First-principles data

- CsCl-type CsI (Pm-3m, no. 221): PBE+D3 isotropic shear modulus 7.55 GPa, tensile modulus (isotropic) 18.8 GPa, isotropic Poisson ratio ν 0.243, elastic stiffness constant C11 24.0 GPa, elastic stiffness constant C12 6.3 GPa, elastic stiffness constant C13 6.3 GPa; vs experiment: shear modulus = 7.3 GPa (CsCl type), Young's modulus = 18 GPa (cubic, 293 K, polycrystal average from single-crystal data), Poisson's ratio = 0.255 (298 K, adiabatic, Hill average of single-crystal elastic constants, ultrasonic), C11 = 24.46 GPa (CsCl type, single crystal, 298 K, adiabatic), C12 = 6.7 GPa (single crystal, 298 K, adiabatic)
- hcp Tm (P63/mmc): r2SCANh (remark: perhaps far from converged in the k-mesh) isotropic shear modulus 37.2 GPa, tensile modulus (isotropic) 88.5 GPa, isotropic Poisson ratio ν 0.190, elastic stiffness constant C11 99.9 GPa, elastic stiffness constant C12 33.1 GPa, elastic stiffness constant C13 14.3 GPa; vs experiment: shear modulus = 30.4 GPa (hcp, 300 K), Young's modulus = 74 GPa (hcp, 300 K), Poisson's ratio = 0.213 (hcp, 300 K), C11 = 92.5 GPa (ultrasonic velocities at room temperature), C12 = 33.5 GPa (ultrasonic velocities at room temperature)
- hexagonal HoMnO3 (P6_3cm, no. 185): PBE+D3 isotropic shear modulus 73.3 GPa, tensile modulus (isotropic) 191 GPa, isotropic Poisson ratio ν 0.304, elastic stiffness constant C11 220 GPa, elastic stiffness constant C12 108 GPa, elastic stiffness constant C13 127 GPa
- BeAl2O4 (Pnma): r²SCAN isotropic shear modulus 165 GPa, tensile modulus (isotropic) 402 GPa, isotropic Poisson ratio ν 0.218, elastic stiffness constant C11 449 GPa, elastic stiffness constant C13 110 GPa, elastic stiffness constant C33 534 GPa; vs experiment: shear modulus = 160 GPa (single crystal, aggregate average of measured single-crystal elastic constants), Young's modulus = 451 GPa (alexandrite), Poisson's ratio = 0.3
- D03 Fe3Al: optB86b-vdW isotropic shear modulus 80.1 GPa, tensile modulus (isotropic) 210 GPa, isotropic Poisson ratio ν 0.312, elastic stiffness constant C11 227 GPa, elastic stiffness constant C12 165 GPa, elastic stiffness constant C13 165 GPa; vs experiment: Young's modulus = 140 GPa (DO3, nominal Fe3Al, alloy listed with about 2.5 wt% Cr and 1 wt% Nb), C11 = 171 GPa (298 K), C12 = 130.61 GPa (DO3)
- rutile MnF2 (P42/mnm): vdW-DF2 isotropic shear modulus 25.8 GPa, tensile modulus (isotropic) 70.3 GPa, isotropic Poisson ratio ν 0.361, elastic stiffness constant C11 95.8 GPa, elastic stiffness constant C12 78.3 GPa, elastic stiffness constant C13 67.7 GPa; vs experiment: shear modulus = 31.65 GPa (rutile, 300 K, Hill average of single-crystal constants, pulse ultrasonic), Poisson's ratio = 0.343 (rutile, 298 K, Hill average from single-crystal elastic constants, resonance), C11 = 103 GPa (rutile, single crystal, ultrasonic light diffraction), C12 = 79.7 GPa (295 K, average of earlier room-temperature measurements), C13 = 70.9 GPa (295 K, average of earlier room-temperature measurements)
- wurtzite ZnS (P63mc): HSEsol isotropic shear modulus 35.1 GPa, tensile modulus (isotropic) 92.1 GPa, isotropic Poisson ratio ν 0.311, elastic stiffness constant C11 130 GPa, elastic stiffness constant C12 61.8 GPa, elastic stiffness constant C13 48.5 GPa; vs experiment: shear modulus = 33.3 GPa (single crystal), Young's modulus = 87.3 GPa (single crystal), Poisson's ratio = 0.31 (single crystal), C11 = 124 GPa (wurtzite (2H), single crystal, 298 K), C12 = 60 GPa (single crystal, ultrasonic), C13 = 45 GPa (single crystal, ultrasonic)
- rutile MgF2: vdW-DF3-opt2 isotropic shear modulus 51.4 GPa, tensile modulus (isotropic) 131 GPa, isotropic Poisson ratio ν 0.277, elastic stiffness constant C11 133 GPa, elastic stiffness constant C12 89.7 GPa, elastic stiffness constant C13 60.7 GPa; vs experiment: shear modulus = 54.5 GPa (polycrystal), Young's modulus = 139 GPa, Poisson's ratio = 0.269, C11 = 137 GPa (tetragonal, single crystal, 298 K), C12 = 89.5 GPa (sellaite, single crystal), C13 = 61.5 GPa (tetragonal, single crystal, 298 K)
- zircon-type GdVO4: r2SCAN0 isotropic shear modulus 51.6 GPa, tensile modulus (isotropic) 138 GPa, isotropic Poisson ratio ν 0.336, elastic stiffness constant C11 253 GPa, elastic stiffness constant C12 45.3 GPa, elastic stiffness constant C13 88.7 GPa
- MgIn2S4 (Imma): revPBE isotropic shear modulus 25.4 GPa, tensile modulus (isotropic) 66.9 GPa, isotropic Poisson ratio ν 0.317
- ulexite (NaCaB5O6(OH)6·5H2O): r2SCAN+D4 isotropic shear modulus 19.5 GPa, tensile modulus (isotropic) 50.6 GPa, isotropic Poisson ratio ν 0.299, elastic stiffness constant C11 86.4 GPa, elastic stiffness constant C12 20.9 GPa, elastic stiffness constant C13 22.6 GPa
- cubic KNbO3: MS2 isotropic shear modulus 123 GPa, tensile modulus (isotropic) 304 GPa, isotropic Poisson ratio ν 0.236, elastic stiffness constant C11 421 GPa, elastic stiffness constant C12 78.1 GPa, elastic stiffness constant C13 78.1 GPa; vs experiment: C11 = 255 GPa (cubic, high-temperature cubic phase), C12 = 80 GPa (cubic perovskite)
- MAX-phase Ti2GaN: r2SCANh isotropic shear modulus 125 GPa, tensile modulus (isotropic) 305 GPa, isotropic Poisson ratio ν 0.216, elastic stiffness constant C11 346 GPa, elastic stiffness constant C12 84.7 GPa, elastic stiffness constant C13 109 GPa
- double hexagonal close-packed La: r2SCAN0 isotropic shear modulus 12.1 GPa, tensile modulus (isotropic) 31.1 GPa, isotropic Poisson ratio ν 0.288, elastic stiffness constant C11 43.6 GPa, elastic stiffness constant C12 19.7 GPa, elastic stiffness constant C13 12.2 GPa; vs experiment: shear modulus = 14.9 GPa (dhcp), Young's modulus = 39 GPa (polycrystal, 298 K, as-cast ingot with voids and Si impurity, tensile test), Poisson's ratio = 0.29 (polycrystal, 298 K)
- cubic BAs (F-43m): MS2 isotropic shear modulus 141 GPa, tensile modulus (isotropic) 323 GPa, isotropic Poisson ratio ν 0.142, elastic stiffness constant C11 300 GPa, elastic stiffness constant C12 75.1 GPa, elastic stiffness constant C13 75.1 GPa; vs experiment: shear modulus = 128 GPa (cubic), Young's modulus = 388 GPa (cubic, single crystal), Poisson's ratio = 0.22 (cubic), C11 = 291 GPa (single crystal, 295 K, picosecond interferometry), C12 = 79.5 GPa (zinc blende, single crystal, from C11 and literature bulk modulus)
- geikielite (MgTiO3) (R-3): r2SCAN+rVV10 isotropic shear modulus 96.6 GPa, tensile modulus (isotropic) 246 GPa, isotropic Poisson ratio ν 0.275, elastic stiffness constant C11 350 GPa, elastic stiffness constant C12 149 GPa, elastic stiffness constant C13 95.3 GPa